PET-OMAD-S (machine-learned potential) gives Zr3Mo3N4 (space group R32) an enthalpy of formation of -1.09 eV atom⁻¹. hybrid DFT (HSE06) gives NbPt4 (space group I4/m) (remark: without LO-TO splitting) a highest phonon wavenumber at q = 0 (without LO–TO splitting) of 171 cm^-1. DFT-LDA predicts that AlHf2Rh6Sc3 (space group Immm) has a N(E) within ~0.4 eV of E_F of 0.591 states/eV per atom. DFT (r2SCAN) predicts that Ba2Br2HgOS (space group Cm) has a hole conductivity effective mass (directional harmonic mean) of 2.142 m_e and a highest Gamma-point phonon wavenumber of the calculated cell of 539.7 cm^-1. vdW-DF3-opt2 gives Cl2PtS2 (space group C2/m) (+2.4% uniaxial strain along [010]) (remark: without LO-TO splitting) a highest phonon wavenumber at q = 0 (without LO–TO splitting) of 431 cm^-1. As measured, HgI (I4/mmm) has a volume of 34.92 Å³/atom (150 K, diffraction). optB88-vdW gives mercurous iodide (space group I4/mmm) a volume of 42.2 Å³ per atom. hybrid DFT (HSE06) predicts that InTi3Zn2 (space group Cmmm) has a total magnetic moment per atom of 0.59 μ_B/atom. GFN1-xTB (tight binding) predicts that GeSi2 (space group P-3m1) has a volume of 22.8 Å³ per atom. DFT (PBEsol) predicts that Ga2HfN2Ti3 (space group P3m1) (on the lattice of HfV3Ga2N2) has an e-ph resistivity at 300 K (I ∥ ab) of 15.53 μΩ·cm, a ρ_c (phonon-limited, 300 K) of 34.03 μΩ·cm, a total EPC strength λ of 0.232 and an electronic MFP λ_e (T = 300 K) of 10.25 nm. In experiments on AuSn (P63/mmc), the volume is 22.35 Å³/atom (diffraction). PET-OMat-S (machine-learned potential) gives δ-AuSn (space group P63/mmc) a volume of 23.9 Å³ per atom. DFT (PBEsol) gives La2RuTe (space group R-3m) an enthalpy of formation of -0.70 eV atom⁻¹. DFT (PBEsol) predicts that Ti4GaSn (space group P-6m2) (-3% biaxial strain in the (11-20) plane) has a N(E) within ~0.2 eV of E_F of 0.955 states/eV per atom, an energy difference ΔE with respect to the unstrained lattice of 23.85 meV/atom and an average in-plane stress (tensile positive) of -8.400 GPa.